DFT results

GGA-PBEsol run on D022 tantalum trialuminide (I4/mmm) finished: density of states within about 0.2 eV of the Fermi energy = 0.157 states/eV per atom, mean carrier speed at the Fermi energy = 3.499 10⁵ m/s
PET-MAD-S 1.6 (machine-learned potential) run on Cu₂AuAsTe₄ (P4̄2m) finished: ΔHf = -0.02 eV/atom
GGA-PBEsol run on GaSrLiP₂ (I4̄m2) finished: ΔHf = -0.79 eV/atom
PET-OMat-S (machine-learned potential) run on NbVO₄ (P4̄m2) (remark: without LO-TO splitting) finished: highest-frequency Γ mode without LO–TO splitting = 652 cm^-1
PET-OMat-S (machine-learned potential) run on Ga₅NP₃As (Imm2) finished: average volume per atom = 19.3 A^3/atom
SevenNet-0 (machine-learned potential) run on Al₃InO₆ (Cm) finished: ΔHf = -2.63 eV/atom
PET-OMat-S (machine-learned potential) run on BaCaRe2H18 (P-3m1), +3.6% uniaxial strain along [0001], other dimensions held finished: strain energy per atom = 2.668 meV per atom, uniaxial stress (tension positive) = 2.447 GPa
revPBE+D3(BJ) run on SnSi₅C₆ (P3m1), under uniaxial strain of +2% in the [0001] direction, other dimensions fixed finished: computed energy gap = 0.87 eV
GGA-PBE run on ScAlO₃ (scandium aluminate) (C2/m) finished: average volume per atom = 10.7 A^3/atom [lab value: ScAlO3 (Pnma): volume = 9.30 Å³/atom (293 K, diffraction)]
r²SCAN run on cubic lithium bismuthide finished: minimum optical phonon frequency ω_min at the Γ point (imaginary modes negative) = 155.3 cm^-1
GGA-PBE run on NiZnSb₂ (P3̄m1) finished: mass per unit volume = 7.529 g cm⁻³, mean nearest-neighbour distance = 2.628 Å, a-axis lattice constant = 4.271 Å, c-axis lattice parameter = 5.132 Å, mean bond length between the Zn site and its 8 nearest neighbours = 2.803 Å
WC run on GaAl3 (Cmmm) (remark: doubtful) finished: mean carrier speed at the Fermi energy = 11.33 10⁵ m/s